Calculated properties

| Crystal | Symmetry | Case | experiment | Theory | Transverse speed of sound in a polycrystal [km/s] | Elastic Debye temperature [K] |
|---|---|---|---|---|---|---|
| fcc Ni | - | Fmmm input geometry | transverse speed of sound 3.13 km/s, Debye temperature 441 K | GGA-PBE | 3.250 | 487.1 |
| wurtzite AlN | P6_3mc | - | transverse speed of sound 6.333 km/s (wurtzite), Debye temperature 950 K (wurtzite, 0 K, calorimetric) | r²SCAN | 6.394 | 967.5 |
| AlW2 | Fmmm | - | - | GGA-PBEsol | 2.759 | 369.2 |
| ordered In0.5Al0.5Bi | Amm2 | - | - | r²SCAN | 1.669 | 181.2 |
| Cu3TaAs2I2 | Cmm2 | - | - | GGA-PBEsol | 1.706 | 195.1 |
| face-centered cubic Cu | - | - | transverse speed of sound 2.26 km/s (polycrystal, 293 K), Debye temperature 310 K (fcc, approximate, temperature dependent) | GGA-PBEsol | 2.512 | 373.6 |
| zinc-blende GaN | - | - | GaN (P63mc): transverse speed of sound 4.44 km/s (from the single-crystal elastic constants); GaN (wurtzite, P63mc): Debye temperature 600 K | GFN1-xTB (tight binding) | 3.176 | 448.2 |
| ST12 Ge | - | - | Ge (Fd-3m): transverse speed of sound 3.26 km/s, Debye temperature 360 K (approximate value) | MACE-MPA-0 (machine-learned potential) | 2.579 | 304.8 |